Computed values

| compound | symmetry | system | method | result | lab value |
|---|---|---|---|---|---|
| Rh2O3 | Pbcn | carriers: holes | hybrid DFT (HSE06) | hole mass in HSE06 without spin-orbit coupling, in the lightest direction 2.05 mₑ; hole mass in HSE06 without spin-orbit coupling, in the heaviest direction 4.77 mₑ; assured density-of-states mass of the holes in HSE06 without spin-orbit coupling 4.66 mₑ; complexity factor of the holes in HSE06 without spin-orbit coupling 2.5; assured complexity factor of the holes in HSE06 without spin-orbit coupling 2.0; least vertical distance from the holes' band to the next, near its edge, in HSE06 without spin-orbit coupling 0.01 eV | - |
| CsAlO2 | C2/c | - | DFT (r2SCAN) | magnetic moment 0.00 μB/atom | - |
| RbLaIn4I8 | Pnnm | - | DD-RSH-CAM with spin-orbit coupling | calculated excess of the least direct gap over the band gap by DD-RSH-CAM 0.03 eV | - |
| La2(SO4)(SeO3)2 | C2/c | temperature: 300 | Boltzmann equation in the hybrid HSE06 | mean lattice thermal conductivity at 300 K by the Boltzmann equation in HSE06 1.14 W/(m K); lattice thermal conductivity in its worst direction at 300 K by the Boltzmann equation in HSE06 1.00 W/(m K); ratio of the best direction's lattice thermal conductivity to the worst's at 300 K by the Boltzmann equation in HSE06 1.34; mean width of the phonons, as a share of their frequency, in HSE06 at 300 K 4.4 %; share of the lattice thermal conductivity that is tunnelling between modes in HSE06 at 300 K 32 % | - |
| 1T'-TaTe2 | C2/m | - | r2SCAN+rVV10, from the Fermi surface | mean plasma frequency 2.29 eV | plasma energy 2.83 eV (in the basal plane, 300 K, ab-plane reflectance) |
| CaCuAg5 | I-4m2 | - | DFT (PBEsol) | shear modulus 26 GPa; Young's modulus 70 GPa | - |
| LiAgSe | P4/nmm | - | r2SCAN+D4 | bulk modulus 48 GPa | - |
| SrThAsP | P21/c | temperature: 300, grain: 50 | Boltzmann equation in PET-MAD, on a structure that the potential relaxed and DFT didn't | mean lattice thermal conductivity at 300 K by the Boltzmann equation in a learned potential 4.49 W/(m K); lattice thermal conductivity in its best direction at 300 K by the Boltzmann equation in a learned potential 4.85 W/(m K); lattice thermal conductivity in its worst direction at 300 K by the Boltzmann equation in a learned potential 3.97 W/(m K); ratio of the best direction's lattice thermal conductivity to the worst's at 300 K by the Boltzmann equation in a learned potential 1.22; mean lattice thermal conductivity with one isotope of each element at 300 K by the Boltzmann equation in a learned potential 4.51 W/(m K); mean width of the phonons, as a share of their frequency, at 300 K by the Boltzmann equation in a learned potential 1.26 % | - |
| Bi9Te | Pmma | - | r2SCAN+rVV10 | width of the hyperbolic range of photon energy 0.00 eV; chroma C* 1; lightness L* 94; redness a* 0.00; yellowness b* -1; least plasma energy over polarisations 3.28 eV | - |
| Ga4Al2P4S3(510) surface | Cmc21 | - | DFT (r2SCAN) | surface energy 0.64 J/m2 | - |
| CuSn | P63/mmc | - | a learned potential, at 300 K with vibrations, on a structure that the potential relaxed and DFT didn't | volume at 300 K with vibrations by a learned potential 18.72 Å³ per atom | volume 19.33 Å³/atom (diffraction) |
| BeP2 | I41/a | - | DFT (r2SCAN) | shear modulus 78 GPa; Young's modulus 183 GPa | - |
| BiO2 | P42/mnm | - | DFT (r2SCAN) | contrast of the reflectance between polarisations at 633 nm 1 points; mean ε2 of the transitions between bands from 800 to 2500 nm 1.3; mean absorption of a small sphere in water from 700 to 1350 nm 26.7 μm² per μm³; mean absorption of a small sphere in water from 400 to 700 nm 7.7 μm² per μm³ | - |
| In2Se3 | Cm | - | optB86b-vdW | calculated band gap 0.50 eV | In2Se3 (α): band gap 1.35 eV |
| ordered Mg0.875Zn0.125O | Fm-3m | temperature: 300 | DFT (r2SCAN) | lattice thermal conductivity along c at 300 K by the Boltzmann equation in r2SCAN 21.31 W/(m K) | - |
| Ca2Pr4Zn3 | I4/mmm | - | DFT (r2SCAN) | density 5.07 g/cm³; energy above competing phases 4 meV/atom; states at Fermi level 0.63 per eV per atom | - |
| Zn2P2Se6 | R-3 | - | G0W0 with spin-orbit coupling | calculated band gap 2.45 eV | - |
| Al2Ge2O7 | C2/c | - | DD-r2SCANH with spin-orbit coupling | excess of the least direct gap over the band gap by DD-r2SCANH 0.00 eV | - |
| ZrPtSn | F-43m | temperature: 900, bands: hse06, carriers: holes, doping: 19 | AMSET without the carriers' screening of phonons (r2SCAN's bands fitted to HSE06's, with spin-orbit coupling) | mobility of holes at 900 K by AMSET 27 cm²/(V s); mobility of holes at 900 K by AMSET along the second-best axis 27 cm²/(V s); share of polar phonons in the pure crystal's scattering of holes at 900 K 91 %; rate at which polar phonons scatter holes in the pure crystal at 900 K 64.5 per ps; mobility with 10¹⁹ holes per cm³ at 900 K by AMSET 25 cm²/(V s); conductivity with 10¹⁹ holes per cm³ at 900 K by AMSET 39 S/cm | - |
| SmPd2Bi | Fm-3m | compare: mixture | PBEsol against the same mixture | energy in PBEsol above the mixture of its competing phases 85 meV per atom | - |
| Na2CuSb | Cmcm | temperature: 300 | r2SCAN+rVV10 | lattice thermal conductivity in its best direction at 300 K by the Boltzmann equation in r2SCAN 1.84 W/(m K); mean lattice thermal conductivity with one isotope of each element at 300 K by the Boltzmann equation in r2SCAN 1.53 W/(m K); share of the heat-carrying phonons' scattering that is by four-phonon collisions at 300 K by the Boltzmann equation in r2SCAN 14.4 %; free path beyond which half of the heat is carried at 300 K by the Boltzmann equation in r2SCAN 19.3 nm; lattice thermal conductivity along a at 300 K by the Boltzmann equation in r2SCAN 1.39 W/(m K); lattice thermal conductivity along b at 300 K by the Boltzmann equation in r2SCAN 1.35 W/(m K) | - |
| Sc2Ti5O13 | C2/c | - | DFT (r2SCAN) | shear modulus 84 GPa; Young's modulus 220 GPa | - |
| Ag2Hg2AsI3 | P-4m2 | temperature: 600 | self-consistent phonons (a learned potential corrected by r2SCAN, on DFT's structure as the potential relaxed it when warm) | lowest static frequency in the superlattice at 600 K by SCPH in a potential corrected to r2SCAN -5 cm⁻¹; static frequency of the softest mode that doubles the cell at 600 K by SCPH in a potential corrected to r2SCAN -5 cm⁻¹; static frequency of the lowest optical mode at Γ at 600 K by SCPH in a potential corrected to r2SCAN 16 cm⁻¹; static frequency of the lowest optical mode at Γ, if it's polar, at 600 K by SCPH in a potential corrected to r2SCAN 16 cm⁻¹; anharmonicity σ at 600 K by SCPH in a potential corrected to r2SCAN 0.55; vibrational free energy at 600 K by SCPH in a potential corrected to r2SCAN -290.4 meV per atom | - |
| Cs2NaCu5Se6 | P-4m2 | - | r2SCAN, for the best-conducting or the mean polarisation | energy of the lowest plasmon for the best-conducting or the mean polarisation 2.03 eV | - |